Task: estimate the GW (G0W0@r²SCAN) result for InAsSSe3 [P1, No. 1].
Answer: computed direct band gap 2.310 eV

Task: estimate the M06-2X result for MgZnO2 (magnesium zinc oxide) [P3m1, No. 156] (+3% [0001] uniaxial strain).
Answer: computed direct band gap 6.725 eV
Experiment gives MgZnO2 (alloy, P63mc) a band gap of 4.5 eV (film).

Q: What does evGW0@PBEsol give for KBiTe2 [R3m] (at 3 GPa)?
A: The computed direct band gap is 2.200 eV.

Task: estimate the hybrid DFT (HSE06) result for Mg2Sn2P3As [C2, No. 5] (+1.5% biaxial strain parallel to (001)).
Answer: computed direct band gap 1.772 eV, strain energy E_s 3.548 meV per atom and mean in-plane stress σ_∥ (positive = tensile) 1.470 GPa

Task: estimate the MS1 result for Ga5AlP4Sb2 [Pmm2, No. 25] (+1.5% equibiaxial strain in (001), other strain components zero).
Answer: computed direct band gap 0.661 eV

Task: estimate the HSEsol result for GaAl2N3 (gallium aluminum nitride) [Immm, No. 71] (+1.5% biaxial strain parallel to (010)).
Answer: computed direct band gap 3.885 eV
In the lab, GaAl2N3 (alloy, P63mc) shows a band gap of 4.87 eV (film, optical transmittance and reflectance).

Task: estimate the BEEF-vdW result for In3GaP4 (indium gallium phosphide) [P-43m, No. 215].
Answer: computed direct band gap 0.613 eV
As measured, In0.75Ga0.25P (P63mc) has a band gap of 1.6 eV (nanostructure, 10 K, photoluminescence assigned to band-to-band emission).

Task: estimate the DD-r²SCANH result for YSbO2F2 [P-4m2, No. 115].
Answer: computed direct band gap 4.209 eV and median photon energy of the optical transitions 8.521 eV

Task: estimate the DFT (PBEsol) result for SrCaPb2TeS3 [Pm, No. 6].
Answer: computed direct band gap 1.500 eV

Task: estimate the DSH result for Sr3CaN2Br2 [R-3m, No. 166].
Answer: computed direct band gap 2.985 eV

Task: estimate the M06-SX result for MgZn4SeTe4 [Imm2, No. 44] (-2.4% [001] uniaxial strain).
Answer: computed direct band gap 2.381 eV

Q: What does DFT (r2SCAN) give for MgHg3ZnTe5 [R3m] (at 1.5 GPa)?
A: The computed direct band gap is 0.279 eV.